rock-salt CaSe (Fm-3m)
functional: PBE0
computed band gap: 3.6 eV
observed: band gap = 3.85 eV (NaCl structure, 2 K, indirect, X-Gamma)

rhombohedral GeSe (R3m)
functional: PBE0
remark: doubtful: the step to a band edge, which was taken from another method's bands, may not hold here
computed band gap: 1.0 eV
observed: GeSe (Pnma): band gap = 1.08 eV (indirect)

tetragonal HfTiCP (#123)
functional: DFT (LDA)
computed band gap: 0.0 eV

tetragonal Ru₃NbTa₂ (#123)
functional: DFT-PBE
computed band gap: 0.0 eV

cubic CdTi₃C (#221)
functional: DFT (LDA)
computed band gap: 0.0 eV

tetragonal ZnNaAs (#129)
functional: DFT-PBEsol
computed band gap: 0.4 eV

zinc-blende cadmium(II) telluride (#216), +2.4% uniaxial strain along [110]
functional: WC
computed band gap: 0.5 eV
observed: unstrained CdTe (F-43m): band gap = 1.44 eV

cubic cobalt monoaluminide (CoAl) (#221), on the lattice of IrAl
functional: optB86b-vdW
computed band gap: 0.0 eV
observed: unstrained CoAl (Pm-3m): band gap = 0 eV (metallic, no gap)

ZnTe (F-43m)
functional: HSE06@PBE
computed band gap: 2.2 eV
observed: band gap = 2.39 eV (2 K)

fcc iridium, +3% biaxial strain in the (001) plane, other dimensions held
functional: optB88-vdW
computed band gap: 0.0 eV
observed: unstrained Ir (Fm-3m): band gap = 0 eV (a metal, no gap)

ringwoodite (dimagnesium silicate)
functional: HSE06@PBE
computed band gap: 7.0 eV
observed: Mg2SiO4 (forsterite, Pnma): band gap = 8.4 eV (single crystal)

BN (F-43m), -1% biaxial strain in the (111) plane
functional: GW (G0W0@PBE)
computed band gap: 6.1 eV
observed: unstrained BN (zincblende, F-43m): band gap = 6.4 eV (300 K)

NaCl-type strontium monosulfide
functional: HSEsol
computed band gap: 3.3 eV
observed: band gap = 4.1 eV

tetragonal ordered Ga₀.₇₅Al₀.₂₅N (#121)
functional: PBEsol+D3(BJ)
computed band gap: 2.5 eV
observed: Ga0.75Al0.25N (alloy, amorphous): optical gap = 4.1 eV (film, from transmission cutoff near 300 nm, UV-visible transmission)

marcasite-type ruthenium diarsenide (#58), at 4 GPa
functional: HSE06@PBE
computed band gap: 0.9 eV
observed: RuAs2 (Pnnm) at ambient pressure: optical gap = 0.8 eV (powder, 295 K, approximate, diffuse reflectance)

cubic WV (#221)
functional: DFT (LDA)
computed band gap: 0.0 eV

4H-Ag (P63/mmc), -1.5% biaxial strain in the (0001) plane
functional: DFT-r2SCAN
computed band gap: 0.0 eV
observed: unstrained Ag (Fm-3m): band gap = 0 eV (a metal, no gap)

rhombohedral BiRbS₂ (#166)
functional: optB88-vdW
computed band gap: 1.3 eV
observed: band gap = 1.36 eV (300 K, thermal gap)

beta1-Cu3Al (Fm-3m), at 20 GPa
functional: LDA (VWN)
computed band gap: 0.0 eV

rhombohedral ordered Ga₀.₅Al₀.₅N (#166), +1.6% uniaxial strain along [0001], other dimensions held
functional: HSE06@PBE
computed band gap: 3.4 eV

rhombohedral ZnK₄As₂ (#166), at 1 GPa
functional: DFT-r2SCAN
computed band gap: 1.2 eV

BaAlGeH (P3m1), -2% biaxial strain in the (0001) plane
functional: HSE06@PBE
computed band gap: 1.3 eV

ZrN (Fm-3m), on the lattice of TiN
functional: DFT-PBE
computed band gap: 0.0 eV
observed: unstrained ZrN (NaCl type, Fm-3m): band gap = 0 eV (a metal, no gap)

C (Fd-3m), +2% biaxial strain in the (001) plane, other dimensions held
functional: DFT-r2SCAN
computed band gap: 3.7 eV
observed: unstrained C (diamond, Fd-3m): band gap = 5.4 eV (0 K)